CsOH·6H2O (Pmm2)
functional: r²SCAN+rVV10
mean atomic volume: 8.3 Å³ per atom

CoK2O3 (Imm2)
functional: r²SCAN+U
mean atomic volume: 17.6 Å³ per atom

GaAg2BS4 (I-4)
functional: r²SCANh
mean atomic volume: 18.7 Å³ per atom

Fe2NiBe4Si2 (I4/mmm)
functional: DFT (r2SCAN)
mean atomic volume: 9.3 Å³ per atom

NiCdF5 (P-1)
functional: r²SCAN+U
mean atomic volume: 12.7 Å³ per atom

Zn5Ca4Li3 (P-6m2)
functional: DFT (r2SCAN)
mean atomic volume: 21.6 Å³ per atom

gamma-Ni, no spin
functional: DFT (r2SCAN)
mean atomic volume: 10.4 Å³ per atom
experiment: Ni (Fm-3m): volume = 10.94 Å³/atom (diffraction)

ordered ZrI1.5Br1.5 (P-62m), no spin
functional: HSEsol
mean atomic volume: 37.6 Å³ per atom

InTh (I41/amd)
functional: DFT (r2SCAN)
mean atomic volume: 30.3 Å³ per atom
experiment: InTh (Pbcm): volume = 29.22 Å³/atom (diffraction)

Ca3Cs2Ge8 (R-3)
functional: DFT (r2SCAN)
mean atomic volume: 35.6 Å³ per atom

natroxalate (Na2C2O4)
functional: r²SCAN+rVV10
mean atomic volume: 11.4 Å³ per atom
experiment: volume = 11.71 Å³/atom (140 K, diffraction)

Fe2CaSrO5 (Pmc21)
functional: DFT (r2SCAN)
mean atomic volume: 12.9 Å³ per atom